Calculated properties

In experiments on BN (hexagonal (h-BN), P63/mmc), the smallest direct gap is 6.4 eV (film, 300 K, photocurrent spectroscopy). When h-BN (at 3 GPa) is calculated with GLLB-SC, the calculated lowest direct band-gap energy E_dir is 6.008 eV.
We ran revPBE on a 2D sheet of HfSe6Sn2 and found that its calculated lowest direct band-gap energy E_dir is 0.958 eV.
We ran LDA on trigonal N2SiZn (space group P3m1) (at 3 GPa) and found that its calculated lowest direct band-gap energy E_dir is 1.322 eV.
In experiments on unstrained BaO3Ti (Pm-3m), the band gap is 3.41 eV (thermal gap from high-temperature equilibrium conductivity (above 600 C), conductivity minimum vs PO2). We ran GW (G0W0 from PBE) on cubic BaO3Ti (-1.2% biaxial strain in the (001) plane) and found that its calculated lowest direct band-gap energy E_dir is 3.169 eV.
When trigonal AlN3ScY (space group P3m1) (-2.4% uniaxial strain along [1-100]) is calculated with HSE06, the calculated lowest direct band-gap energy E_dir is 2.473 eV.
We ran HSE06@PBE on a 2D sheet of Hf2S2Se4Zr (-1% biaxial strain in its plane) and found that its calculated lowest direct band-gap energy E_dir is 1.533 eV.
We ran HSE06@PBE on monoclinic Au2S3Si (space group Cc) and found that its calculated lowest direct band-gap energy E_dir is 2.214 eV.
We ran GLLB-SC on trigonal S2SeZn3 (space group P3m1) (+1.5% biaxial strain in the (0001) plane) and found that its calculated lowest direct band-gap energy E_dir is 2.573 eV.